{"formula": "Pb2SeTe", "sg": "P-1", "case": "(001)-oriented surface, 7.3-Å-thick slab", "xc": "DFT-PBEsol", "calculated smallest direct gap [eV]": 0.325, "expt.": "bulk PbSe0.5Te0.5 (alloy, Fm-3m): band gap 0.3 eV (300 K, optical gap)"}
{"formula": "NNb", "case": "(10-10) slab, ca. 8 Å thick, outermost niobium exchanged for tantalum", "xc": "DFT (LDA)", "density of states within about 0.2 eV of the Fermi level [states/eV per atom]": 0.477}
{"formula": "rutile O2Ti", "sg": "P42/mnm", "case": "(110)-oriented surface, 16.2-Å-thick slab", "xc": "DFT-r2SCAN", "electron affinity [eV]": 5.58, "expt.": "O2Ti (rutile, P42/mnm): electron affinity 4 eV (single crystal, vacuum-reduced n-type, derived using Au work function 4.9 eV, Au Schottky barrier height)"}
{"formula": "pyrite-type RhSe2", "sg": "Pa-3", "case": "(001)-oriented surface, 9.1-Å-thick slab", "xc": "DFT-PBE", "work function [eV]": 4.72}
{"formula": "K3P", "sg": "P63/mmc", "case": "(0001)-oriented surface, 10.1-Å-thick slab", "xc": "DFT-HSE06", "ionization potential [eV]": 2.38}
{"formula": "AuGe2SbTe5", "sg": "P3m1", "case": "(11-20)-oriented surface, 6.3-Å-thick slab", "xc": "DFT-PBE", "mean distance to the nearest neighbour [Å]": 2.730, "distance between the film's outermost nuclei [Å]": 4.341, "shortest distance between two atoms [Å]": 2.620}
{"formula": "ScAg2Al", "sg": "Fm-3m", "xc": "DFT-PBEsol", "lattice constant a [Å]": 6.512, "expt.": "a = 6.564 Å"}
{"formula": "GeSi5", "sg": "P3m1", "case": "(11-20)-oriented surface, H-passivated thin film, t = 5.9 Å", "xc": "PW91", "ionization potential [eV]": 4.89}
{"formula": "wurtzite CdS", "sg": "P63mc", "case": "(10-10) surface, 10.9 Å film", "xc": "HSE06@PBE", "calculated smallest direct gap [eV]": 2.273, "expt.": "bulk CdS (P63mc): band gap 2.42 eV"}
{"formula": "α-Bi2O5Se", "case": "neutral O vacancy (V_O) (site 5 of 6), 32-atom cell, μi = μi(pure element)", "xc": "r2SCAN+D3(BJ)", "formation energy [eV]": 2.62}
{"formula": "S4SeZn5", "sg": "R3m", "case": "Li replacing Zn (Li_Zn) (site 2 of 5), 20% Li-doped", "xc": "DFT-PBE", "lattice constant a [Å]": 3.807, "lattice constant c [Å]": 49.55, "mean distance from the doped site to its 4 nearest neighbours [Å]": 2.540, "change in volume per atom [%]": -0.131}
{"formula": "AsAuCu2SSe3", "sg": "Cm", "xc": "PBE+D4", "volume [Å³/atom]": 21.8}
{"formula": "ZrTiS2Se2", "sg": "P-3m1", "case": "P substituting for Se, 25% P", "xc": "PBE+D3(BJ)", "lattice constant a [Å]": 3.547, "lattice constant c [Å]": 11.37, "mean distance from the doped site to its 3 nearest neighbours [Å]": 2.468, "change in volume per atom [%]": -2.751}
{"formula": "GeSn", "sg": "R-3m", "case": "(11-20)-oriented surface, H-passivated thin film, t = 8.5 Å", "xc": "DFT (LDA)", "calculated smallest direct gap [eV]": 0.543}
{"formula": "CoAgAl2", "sg": "P4/mmm", "xc": "vdW-DF-C09", "calculated band gap [eV]": 0.00}
{"formula": "mitrofanovite Pt3Te4", "sg": "R-3m", "case": "(10-11) surface, 10.4 Å film", "xc": "DFT-PBE", "density of states within about 0.2 eV of the Fermi level [states/eV per atom]": 0.525}